With DFT-PBEsol, we obtain for a (010)-oriented surface of Co4NiPt3 in Immm, orthorhombic (film thickness 9.3 Å) a near-Fermi-level density of states (DOS, window half-width ≈ 0.2 eV) of 1.246 states/eV per atom, an electron spin polarization in an energy window around EF of -61.17 % and a highest spin moment of any atom of 2.001 μB.
With r2SCAN+rVV10, we obtain for a two-dimensional (2D) nanosheet of 1T'-Te2W in P21/m, monoclinic (3 monolayers) a vacuum work function of 4.66 eV. Measurements on Te2W (Pmn21) find a work function of 4.9 eV ((001) face, laser ARPES).